Simulation summary

| crystal | symmetry | system | experimental value | method | theoretical electronic band gap [eV] |
|---|---|---|---|---|---|
| NbBiLi2O6 | R3, #146 | under uniaxial strain of +1% in the [0001] direction | - | DFT-LDA | 1.49 |
| Al4P3As | P-4m2, #115 | +0.75% (001) biaxial strain | - | HSE06@PBE | 2.17 |
| GaS | - | 2D form | - | PBE0@PBE | 3.96 |
| ZrHfN2 | P4/mmm, #123 | - | - | HSE06 hybrid DFT | 0.00 |
| Pt2GeSi | Pmn2_1, #31 | +3% (001) biaxial strain | - | GGA-PBEsol | 0.00 |
| 1T-HfSe2 | P-3m1, #164 | under uniaxial strain of -1% in the [11-20] direction | unstrained HfSe2 (P-3m1): band gap = 1.1 eV | PBEsol0 | 1.55 |
| InGa2BN4 | P3m1 | at 12 GPa | - | GW (G₀W₀@PBEsol) | 1.98 |
| Ti2W | I4/mmm, #139 | +0.75% (001) biaxial strain | - | optB88-vdW | 0.00 |
| NiPdGe2 | Pmc2_1, #26 | - | - | PW91 | 0.00 |
| Pt3Ir5Si4 | P3m1 | on the lattice of Pt3Ni5Si4 | - | r2SCAN meta-GGA | 0.00 |
| Al4Se3S | P3m1 | - | - | GGA-PBE | 1.14 |
| Nb2TiHfN4 | Pmm2, #25 | -0.75% (001) biaxial strain | - | GGA-PBEsol | 0.00 |
| Cu2OSe | P-6m2, #187 | under an applied pressure of 6 GPa | - | GGA-PBE | 0.00 |
| AlB3N4 | Imm2, #44 | under an applied pressure of 6 GPa | - | PBE+D3(BJ) | 1.64 |
| HgZnF3 | R-3c, #167 | - | - | r2SCAN meta-GGA | 0.00 |
| SnCs2GeBr6 | P4/m, #83 | - | SnCs2GeBr6 (alloy, Pm-3m): band gap = 1.9 eV (diffuse reflectance) | r2SCAN meta-GGA | 0.39 |
| zinc-blende InP | F-43m | +2% biaxial strain in the (001) plane, other dimensions held | unstrained InP (F-43m): band gap = 1.41 eV | GGA-PBE | 0.17 |
| AlInN2 | Cm, #8 | under uniaxial strain of +2.4% in the [010] direction | Al0.5In0.5N (alloy, wurtzite, P63mc): optical gap = 2.56 eV (film, sputtered on sapphire, degenerate n-type 10^20-10^21 cm-3, Burstein-Moss shifted) | LAK | 1.91 |
| Al7Ni | Cmmm, #65 | - | - | GGA-PBEsol | 0.00 |
| alpha-VNaO3 | C2/c, #15 | +2% (001) biaxial strain | unstrained VNaO3 (C2/c): band gap = 3.1 eV (powder, 295 K, diffuse reflectance) | r2SCANh | 4.37 |
| InSc5N6 | C2/m, #12 | +1% (001) biaxial strain, out-of-plane dimension fixed | - | DFT-LDA | 0.57 |
| Ti2TaBa3O9 | P4/mmm, #123 | under an applied pressure of 3 GPa | - | GGA-PBEsol | 0.00 |
| Mn2Hg2N | Cmmm, #65 | constrained to the Mg2Mn2N lattice | - | AM05 | 0.00 |
| MnRu2Nb | Fm-3m, #225 | - | - | GGA-PBE | 0.00 |
| V4BiLiO12 | P-1, #2 | under an applied pressure of 2.5 GPa | - | PBE0 | 3.27 |
| NbAlSr2O6 | P4/mmm, #123 | - | - | GGA-PBEsol | 0.50 |
| LiCl | Fm-3m, #225 | constrained to the LiBr lattice | unstrained LiCl (rock salt, Fm-3m): band gap = 9.4 eV (mostly low-temperature values) | GW (G₀W₀@PBE) | 8.14 |
| LiNaO | P6_3/mmc, #194 | - | - | PBE0@PBE | 5.11 |
| W2Mo2SSe7 | Cm | +1.5% biaxial strain in the (100) plane, other dimensions held | - | GFN1-xTB (tight binding) | 0.96 |
| Al2InP3 | Pmm2, #25 | -1.2% (010) biaxial strain | - | GGA-PBE | 1.44 |
| AlBi2ScO6 | R3, #146 | constrained to the ScBi2FeO6 lattice | - | r2SCAN meta-GGA | 3.34 |
| AlGaIn2As4 | P-42m, #111 | constrained to the In2GaAlSb4 lattice | - | SCAN | 0.00 |